Simulation summary

Crystal & Space group & System & Functional & Remark & Result & experimental value \\
\hline
CrMo₂W & P4/mmm & - & DFT-PBEsol & - & cell volume per atom 14.5 Å3/atom & - \\
V4CoRu3 & Im-3m & - & r2SCAN+rVV10 & - & cell volume per atom 13.0 Å3/atom & - \\
GaInS₃ & Cc & - & WC & - & m_e* 0.20 m₀ & - \\
YB₆ & Pm-3m & Bi_Y, substituted fraction x = 1/8 & SevenNet-l3i5 (machine-learned potential) & - & substitution energy 5.15 eV & - \\
Heusler HfNi2Al & Fm-3m & (110) surface, 4.3 Å film & WC & - & workfunction 3.64 eV & - \\
La₃GeS₂ & P-3m1 & - & DFT-r2SCAN & - & cell volume per atom 27.6 Å3/atom & - \\
CuAu₂Sc₃ & P4/mmm & (110) face, t_film = 9.4 Å & BLYP & doubtful: it includes the strain energy of another functional's geometry & γ_surf 1.04 J/m² & - \\
MoZrTi₂Te₈ & P2/m & atomically thin sheet, 1-layer & DFT-HSE06 & not the ground state & electronic DOS in a window of about ±0.2 eV centered on the Fermi energy 0.209 states/eV per atom; largest local magnetic moment (spin contribution) 2.138 μ_B & - \\
Cd₅MgS₂Te₄ & P1 & Hg_Cd (site 4 of 5), substituted fraction x = 1/10 & r2SCAN+D3(BJ)-ATM & - & calculated maximum gap around the Fermi energy 0.735 eV; calculated HOMO-LUMO gap 0.735 eV & - \\
orthorhombic perovskite NbKO₃ & - & Zr_Nb, substituted fraction x = 1/8 & DFT-r2SCAN & - & lattice parameter a 4.000 Å; b-axis length 5.730 Å; length of lattice vector c 5.746 Å; average bond length at the dopant site (6 nearest neighbors) 2.098 Å; volume change per atom 1.196 % & - \\
wurtzite GaAs & P6₃mc & - & PET-MAD-S 1.6 (machine-learned potential) & - & cell volume per atom 22.8 Å3/atom & GaAs (F-43m): volume = 22.59 Å³/atom (diffraction) \\
K2Li2HfSe4 & C2/m & (010) surface, 6.0 Å film & DFT-PBEsol & - & E_vac − E_CBM 2.71 eV & - \\
Sr2Ni2SbAsN & P1 & - & DFT-PBEsol & - & cell volume per atom 19.7 Å3/atom & - \\
AuNbTi & P4/nmm & (001) face, t_film = 9.2 Å & DFT-r2SCAN & - & γ_surf 1.52 J/m² & - \\
ordered Mg₀.₅Hg₀.₅F & R-3m & - & DFT-r2SCAN & - & calculated band-gap energy 0.00 eV & - \\
K₂SiH₆ & P-3m1 & (11-20) face, t_film = 5.3 Å & r2SCAN+D4 & - & E_vac − E_CBM 1.69 eV & - \\